Computed values

Ti3Bi (P63/mmc) by PBEsol+DMFT → theoretical band gap E<sub>g</sub> 0.00 eV [lab value: Ti3Bi (phase not stated): band gap = 0 eV (a metal, no gap)]
Cu<sub>2</sub>GeTe<sub>3</sub> (Imm2), under uniaxial strain of -2.25% in the [001] direction by optB86b-vdW → theoretical band gap E<sub>g</sub> 0.00 eV
Cs<sub>2</sub>IF (P4/mmm) by GW (G0W0@r2SCAN) → theoretical band gap E<sub>g</sub> 6.50 eV
SrHfAu2 (P4/mmm) by WC → theoretical band gap E<sub>g</sub> 0.00 eV
ordered In<sub>0.75</sub>Al<sub>0.25</sub>P (R3m) by DD-r2SCANH → theoretical band gap E<sub>g</sub> 2.03 eV [lab value: In0.75Al0.25P (alloy, P63mc): band gap = 2.05 eV (nanostructure, 300 K, cathodoluminescence)]
CsRbHCl (R3m), +0.8% biaxial strain in the (0001) plane by LDA (VWN) → theoretical band gap E<sub>g</sub> 2.84 eV
BaAgAuS<sub>2</sub> (Cmme) by r2SCAN meta-GGA → theoretical band gap E<sub>g</sub> 1.11 eV
AgPtNiZn (I-4m2) by HSE12 → theoretical band gap E<sub>g</sub> 0.00 eV